Simulation summary

PuAl4 in I4/mmm, tetragonal by r²SCAN => formation energy per atom -0.27 eV/atom; vs observed: PuAl4 (Imma): formation enthalpy -0.298 eV/atom (298 K)
Pb(OH)Cl in C2/m by r2SCAN+rVV10 => formation energy per atom -1.33 eV/atom; vs observed: Pb(OH)Cl (laurionite, Pnma): formation enthalpy -110.1 kcal/mol
MgMnCu2As2 in P4mm, tetragonal by r²SCAN => formation energy per atom -0.32 eV/atom
Sc2Rh3Bi in P4/mmm, tetragonal by r2SCAN+rVV10 => formation energy per atom -0.69 eV/atom
LaTbNi2Si4 in Amm2 by r²SCAN => formation energy per atom -0.80 eV/atom
Ba3Gd4O9 in R3, rhombohedral by r²SCAN => formation energy per atom -3.36 eV/atom
BaAuSn3 in I4mm, tetragonal by GGA-PBE => formation energy per atom -0.53 eV/atom
LuSnSbO6 in P2_1/c, monoclinic by r²SCAN => formation energy per atom -2.31 eV/atom
ThCoP in I4_1md, tetragonal by r²SCAN => formation energy per atom -1.11 eV/atom
quadruple perovskite Cs4Bi2CdCl12 by r2SCAN+rVV10 => formation energy per atom -1.82 eV/atom
Lu2Ni2O7 in Fd-3m, cubic by r²SCAN => formation energy per atom -2.29 eV/atom
Rh2AlSi in P4/mmm by r²SCAN => formation energy per atom -0.88 eV/atom
ScHfCN in P4/nmm, tetragonal by r²SCAN => formation energy per atom -1.60 eV/atom
Al2H3F3 in R-3, rhombohedral by r²SCAN => formation energy per atom -1.95 eV/atom
Ca3Si4 in P2_1/m, monoclinic by r²SCAN => formation energy per atom -0.52 eV/atom; vs observed: Ca3Si4 (P63/m): formation enthalpy -284.2 kJ/mol (powder, 298 K, Knudsen effusion mass spectrometry and microbalance)
V3Cu11Sb2 in P4mm, tetragonal by LDA => formation energy per atom 0.03 eV/atom